Sr$_2$Ir$_3$Ga in P6$_3$/mmc, hexagonal by r2SCAN meta-GGA => ΔH$_f$ -0.37 eV atom⁻¹
Sr$_2$BC$_2$N$_2$(CN) in P-1, triclinic by r2SCAN meta-GGA => net magnetization 0.00 Bohr magnetons per atom
LiBa$_2$MgAs$_2$ in Ibam, orthorhombic by r2SCAN meta-GGA => net magnetization 0.14 Bohr magnetons per atom
KPrPdO3 in C2/m by r2SCAN meta-GGA => ΔH$_f$ -2.14 eV atom⁻¹
Cs$_4$NiO$_5$ in P-1, triclinic by r2SCAN+U => mean atomic volume 24.5 Å3/atom
MoSi$_2$N$_4$ in R3m, rhombohedral by r2SCAN meta-GGA => mean atomic volume 10.6 Å3/atom
TlNb$_2$CTe$_2$ in P-3m1, trigonal by r2SCAN meta-GGA => bulk modulus 59 GPa
EuCuP in P6$_3$/mmc, hexagonal by r2SCAN meta-GGA => rigidity modulus 57 GPa, Young's modulus of elasticity 137 GPa
MnFeF4 in Pm by r2SCAN+U => mean atomic volume 12.2 Å3/atom
Li$_2$CdSiO$_4$ in P-42m, tetragonal by r2SCAN meta-GGA => ΔH$_f$ -2.31 eV atom⁻¹
MnV2O6 in I4/mmm by r2SCAN+U => mean atomic volume 28.5 Å3/atom; vs measured: MnV2O6 (C2/m): volume 11.39 Å³/atom (diffraction)
Y$_2$ScSi$_2$ in P4/mbm, tetragonal by r2SCAN meta-GGA => density 4.15 g cm⁻³, ΔE vs. competing phases -4 meV/atom, crystal binding energy relative to isolated atoms 5.15 eV atom⁻¹, Fermi-level density of states 0.54 per eV per atom
GaRuCl$_7$ in P-1, triclinic by r2SCAN+rVV10 => net magnetization 0.00 Bohr magnetons per atom
LuOF in R-3m, rhombohedral by HSE06 hybrid DFT => calculated smallest valence-to-conduction band separation at the same k-point 6.94 eV
BaWO4 in I-42m by r2SCAN meta-GGA => net magnetization 0.00 Bohr magnetons per atom
RbK5O3 in P3m1 by r2SCAN meta-GGA => mean atomic volume 22.2 Å3/atom